DFT (PBEsol) gives neutral interstitial carbon in C1 Ge6 Sn5 (space group Cm) (36-atom cell, from the pure elements) a formation energy of 1.32 eV.
MACE-MPA-0 (machine-learned potential) gives a neutral vacancy on the hydrogen sublattice (site 2 of 2) in Cs2 H4 Pd1 (space group P4_2/mnm) (28-atom cell, from the pure elements) a formation energy of 1.02 eV.
DFT-LDA gives germanium(II) sulfide (space group P6_3mc) a density of states within about 0.2 eV of the Fermi level of 0.056 states/eV per atom.
r2SCAN meta-GGA gives a sulfur dopant on an oxygen site in Bi1 I1 O2 Ra1 (space group C2/c) (1 in 12) a substitution energy of 2.48 eV.
GFN1-xTB (tight binding) gives a neutral Ge vacancy (site 7 of 8) in Ge8SiC (space group Imm2) (50-atom cell) a density of states within about 0.4 eV of the Fermi level of 0.179 states/eV per atom.
DFT (PBEsol) predicts that a neutral vacancy on the arsenic sublattice (next to 2 B) in As3 B2 In2 P1 (space group Cm) (32-atom cell, from the pure elements) has a formation energy of 0.65 eV.
HSE06 hybrid DFT gives a gallium dopant on a cadmium site in caesium tetraiodocadmate (space group P2_1/m) (1 in 4) a substitution energy of 1.32 eV.
DFT (PBEsol) gives Ag1 In3 Sb2 Te2 (space group P-4m2) a calculated gap between filled and empty levels of 0.000 eV.
As measured, SnS2 (2H polytype, hexagonal layered, P-3m1) has a band gap of 2.25 eV (single crystal, 300 K, FTIR optical absorption). r2SCAN meta-GGA predicts that stannic sulfide (space group I4_1/amd) has a calculated widest gap near the Fermi level of 1.464 eV and a calculated gap between filled and empty levels of 1.464 eV.
PET-MAD-S 1.6 (machine-learned potential) gives S6 Se1 Te1 Y8 (space group Immm) a transverse speed of sound in a polycrystal of 2.837 km/s and an elastic Debye temperature of 333.6 K.
rev-vdW-DF2 gives the (100) surface of C1 Hf3 Sb1 (space group Cmcm) (5.2 Å film) a calculated band gap of 0.00 eV.
HSE06 hybrid DFT predicts that In2 O1 Ti6 (space group Fm-3m) has a calculated band gap of 0.34 eV.
HSE06 hybrid DFT gives the (101) surface of Mg2 Pd1 Sn2 (space group I4_1/amd) (9.1 Å film) a work function of 3.79 eV.
vdW-DF-cx predicts that a (111) thin film of B1 Pd6 Zn2 (about 9 Å thick (on the ordered crystal's own axes), with Ni for the outermost Pd) has a calculated band gap of 0.00 eV.
PET-MAD-S 1.6 (machine-learned potential) predicts that Bi1 Ga1 Te2 (space group R-3m) has a formation energy of -0.23 eV/atom.
DFT-LDA predicts that the (10-10) surface of Ni3 Pt1 (space group R-3m) (5.3 Å film) has a density of states within about 0.2 eV of the Fermi level of 1.918 states/eV per atom, a spin polarisation near the Fermi level of -72.13 % and a largest spin moment on one atom of 0.812 μB.
SCAN+rVV10 predicts that a bismuth dopant on a calcium site in Ca1 O5 V2 (space group P2_1/m) (1 in 4) has a calculated widest gap near the Fermi level of 0.937 eV and a calculated gap between filled and empty levels of 0.000 eV.
HSE06 hybrid DFT predicts that a bismuth dopant on an iridium site in Ir1 Nb3 (space group Pm-3n) (1 in 8) (remark: doubtful: it includes the strain energy of another functional's geometry) has a substitution energy of 3.05 eV.
r2SCAN meta-GGA gives Bi2 Ga1 Hf3 Zr3 (space group P-62m) a volume of 22.3 Å³/atom.
PBEsol+DMFT gives a rhenium dopant on a manganese site in Al5 Mn2 V1 (space group I4/mmm) (1 in 8) a largest lasting moment of a d shell in the paramagnet of 2.427 μB and a largest instantaneous moment of a d shell of 2.845 μB.
DFT-LDA gives a neutral Ca-on-Y antisite in CaYSeS (space group R3m) (28-atom cell) a density of states within about 0.4 eV of the Fermi level of 0.327 states/eV per atom.
r2SCAN meta-GGA predicts that the (100) surface of lithium hexafluoroplatinate(IV) (space group P4_2/mnm) (7.0 Å film) has an electron affinity of 8.13 eV.
rev-vdW-DF2 predicts that Ba3 Ge16 Ir4 (space group Fmmm) has a density of states within about 0.4 eV of the Fermi level of 0.432 states/eV per atom.
BEEF-vdW gives Au6 Hf1 Mg5 (space group P-1) a density of states within about 0.4 eV of the Fermi level of 0.390 states/eV per atom.